First-principles data

compound, symmetry, system, experimental value, theory, remark, net magnetic moment μ [Bohr magnetons per atom]
Cr5Te8, P-3m1, pressurized to 2 GPa, "CrTe1.6 (alloy, C2/m) at ambient pressure: saturation moment per atom = 0.9231 μB (saturation magnetization)", DFT-PBEsol, -, 1.08
RhCo2Ni, Pmm2, -1.2% uniaxial strain along [010], -, DFT-PBEsol, -, 1.21
Mn2OS, P21/m, -0.8% (100) biaxial strain, -, DFT-PBE, -, 0.00
BaMn4O8, I4/m, -, -, DFT (r2SCAN), -, 1.08
AlBCo3, Pm-3m, -, -, MS2, -, 0.54
PS2Se2V, P3m1, -, -, DFT (LDA), -, 0.07
NiAs-type CrSb, P63/mmc, at 2.5 GPa, -, DFT (LDA), -, 1.11
CsF9K2Mn3, P63/mmc, -, -, PBE+U, -, 0.00
BaLuMn2O6, Cmmm, -, -, DFT (r2SCAN), -, 0.70
Li2V6O13, C2/m, -, -, PBE+U, -, 0.29
CdMnTe2, Pmn21, -, -, DFT-PBEsol, not the ground state, 1.25
CaCl5Cr, C2/c, same cell size and shape as CaTiCl5, -, DFT-PBEsol, -, 0.43
MnCoPdNi, Pmm2, +1% biaxial strain in the (010) plane, -, DFT-PBE, -, 1.61
CCrN2Ti2, P-3m1, -2.25% (11-20) biaxial strain, -, DFT-PBEsol, -, 0.36
FeO6OsSr2, I4/mmm, -, -, DFT (r2SCAN), -, 0.00
MnSeTe3Zn3, Amm2, -, -, hybrid DFT (HSE06), -, 0.62
Fe2NbO8Ta, Imm2, -, -, PBE+U, not the ground state, 0.83
B2 TiCu, Pm-3m, -, -, DFT-PBE, -, 0.46
Ru2FeSn, Fm-3m, -, "saturation moment per atom = 0.825 μB (Heusler, 77 K, in a field of 7 kOe)", DFT (LDA), -, 0.96
CrF6Sn, R-3, -, -, DFT-PBEsol, -, 0.46
Ba2Cr3LuO8, P4/mmm, -, -, DFT (r2SCAN), -, 0.00
Co4Mn2SbSn, R-3m, -, "Co2MnSn0.5Sb0.5 (alloy, Fm-3m): saturation moment per atom = 1.315 μB (5 K, SQUID)", DFT-PBE, -, 1.37
L12 Fe3Ga, -, -, -, PW91, -, 1.69
Mn3Ni2Pt3, P4mm, -, -, rSCAN, not the ground state, 1.77